First-principles data

## Mo2N (space group P-31m)
PBEsol results
ab-plane electron-phonon resistivity at 300 K: 45.82 μΩ·cm
300 K lattice-scattering resistivity along c: 50.61 μΩ·cm
electron-phonon interaction constant lambda: 0.930
mean free path of electrons at 300 K: 2.408 nm

## W2Mo2Ge3Si5 (space group P4mm)
r2SCAN results
ab-plane electron-phonon resistivity at 300 K: 19.58 μΩ·cm
300 K lattice-scattering resistivity along c: 13.04 μΩ·cm
electron-phonon interaction constant lambda: 0.090
mean free path of electrons at 300 K: 36.08 nm

## ScSe (space group P63/mmc)
r2SCAN results
ab-plane electron-phonon resistivity at 300 K: 52.30 μΩ·cm
300 K lattice-scattering resistivity along c: 126.5 μΩ·cm
electron-phonon interaction constant lambda: 0.328
mean free path of electrons at 300 K: 5.144 nm

## SrRuRhAs2 (space group I-4m2)
r2SCAN results
ab-plane electron-phonon resistivity at 300 K: 34.74 μΩ·cm
300 K lattice-scattering resistivity along c: 76.96 μΩ·cm
electron-phonon interaction constant lambda: 0.400
mean free path of electrons at 300 K: 5.574 nm

## Ti3ZnGa3Ge2 (space group P-62m)
r2SCAN results
ab-plane electron-phonon resistivity at 300 K: 69.86 μΩ·cm
300 K lattice-scattering resistivity along c: 108.2 μΩ·cm
electron-phonon interaction constant lambda: 0.376
mean free path of electrons at 300 K: 3.624 nm

## T′-phase La2CuO4, +2% biaxial strain parallel to (001)
r2SCAN results
ab-plane electron-phonon resistivity at 300 K: 36.79 μΩ·cm
electron-phonon interaction constant lambda: 0.281
mean free path of electrons at 300 K: 7.276 nm

## V2CGe (space group P63/mmc)
PBEsol results
ab-plane electron-phonon resistivity at 300 K: 20.45 μΩ·cm
300 K lattice-scattering resistivity along c: 29.11 μΩ·cm
electron-phonon interaction constant lambda: 0.443
mean free path of electrons at 300 K: 4.914 nm
measured: resistivity 36 μΩ cm (300 K)

## alpha-Ti (space group P63/mmc), +2% [0001] uniaxial strain
r2SCAN results
ab-plane electron-phonon resistivity at 300 K: 45.67 μΩ·cm
300 K lattice-scattering resistivity along c: 43.28 μΩ·cm
electron-phonon interaction constant lambda: 0.502
mean free path of electrons at 300 K: 3.064 nm
measured: unstrained Ti (P63/mmc): resistivity 45.35 μΩ cm (single crystal, in the basal plane, 273 K), resistivity 48 μΩ cm (single crystal, along c, 273 K); unstrained Ti (hcp, P63/mmc): electron–phonon coupling constant 0.38

## Ti2AlN (space group R-3m)
PBEsol results
ab-plane electron-phonon resistivity at 300 K: 21.58 μΩ·cm
300 K lattice-scattering resistivity along c: 20.75 μΩ·cm
electron-phonon interaction constant lambda: 0.287
mean free path of electrons at 300 K: 8.599 nm
measured: Ti2AlN (211 MAX phase, P63/mmc): resistivity 34.3 μΩ cm (300 K, sample b, residual resistivity ratio 2.8); Ti2AlN (P63/mmc): resistivity 25 μΩ cm (ceramic)

## NbZn (space group P4/mmm)
r2SCAN results
ab-plane electron-phonon resistivity at 300 K: 8.717 μΩ·cm
300 K lattice-scattering resistivity along c: 38.67 μΩ·cm
electron-phonon interaction constant lambda: 0.400
mean free path of electrons at 300 K: 9.415 nm

## Sc2GeTe (space group R-3m)
r2SCAN results
remark: doubtful
ab-plane electron-phonon resistivity at 300 K: 25.24 μΩ·cm
300 K lattice-scattering resistivity along c: 26.75 μΩ·cm
electron-phonon interaction constant lambda: 0.101
mean free path of electrons at 300 K: 23.64 nm

## Ti6RuAlC4 (space group P-6m2)
r2SCAN results
remark: doubtful
ab-plane electron-phonon resistivity at 300 K: 24.27 μΩ·cm
300 K lattice-scattering resistivity along c: 75.64 μΩ·cm
electron-phonon interaction constant lambda: 0.384
mean free path of electrons at 300 K: 8.027 nm